Computed values

compound	space group	case	functional	V/N [A^3/atom]	experiment
B4PAs2Sb	R3m	+1% biaxial strain in the (11-20) plane	r2SCANh	14	-
CdZn2SeS2	Cc	-	Stillinger-Weber (force field)	23	-
AlCu2Si2	P-3m1	-	HSE06	15	-
Pt7Ni2	P-31m	at 5 GPa	PBEsol	14	-
K2RbFrOBr2	I4mm	-	PET-MAD-S 1.6 (machine-learned potential)	36	-
AlBi3Te6	R3m	-	GFN1-xTB (tight binding)	28	-
SiP	P63mc	-	HSE06+D3(BJ)	17	SiP (Cmc21): volume 20.64 Å³/atom (293 K, diffraction)
Bi2Te3	R3m	-	PET-MAD-S 1.6+D3(BJ) (machine-learned potential)	35	Bi2Te3 (R-3m): volume 33.87 Å³/atom (diffraction)
Mg2SeTe	R3m	-	r2SCAN	30	-
GeB	Iba2	-	SG4	13	-
PbSr4Te3Se2	Cm	-	SOGGA11	35	-
caesium triiodide	R-3m	-	r2SCAN	49	CsI3 (Pnma): volume 47.45 Å³/atom (diffraction)
TiWAl	I4mm	-	PBEsol	16	-
hexagonal zirconium(II) oxide	-	-	SevenNet-0 (machine-learned potential)	13	ZrO (Fm-3m): volume 12.33 Å³/atom (diffraction)
chalcopyrite CuBSe2	-	-4.5% uniaxial strain along [001]	PBEsol	16	-
HgK2GeSe4	I-42m	-	PBEsol	27	-
Ga2Tl2Se3Te	R3m	-	PET-OMat-S+D3(BJ) (machine-learned potential)	29	-
sodium metaborate	I-42d	-	PBEsol	8	NaBO2 (R-3c): volume 11.08 Å³/atom (diffraction)
Bi3Al2Ga3Sb2	C2	+0.8% biaxial strain in the (001) plane	r2SCAN	31	-
AlGaIn2P4	R3m	-	r2SCAN+SOC	23	-
ZrSnNa2S4	P2/m	-	r2SCAN	22	-
β-beryllium monoxide	-	at 2.5 GPa	Tersoff (force field)	8	BeO (P42/mnm) at ambient pressure: volume 6.97 Å³/atom (diffraction)
Ni2FeTe4	C2/m	+1% biaxial strain in the (001) plane	r2SCAN+rVV10	20	-
Rh2Cr	P6_3/mmc	+1% biaxial strain in the (11-20) plane	SevenNet-l3i5 (machine-learned potential)	14	-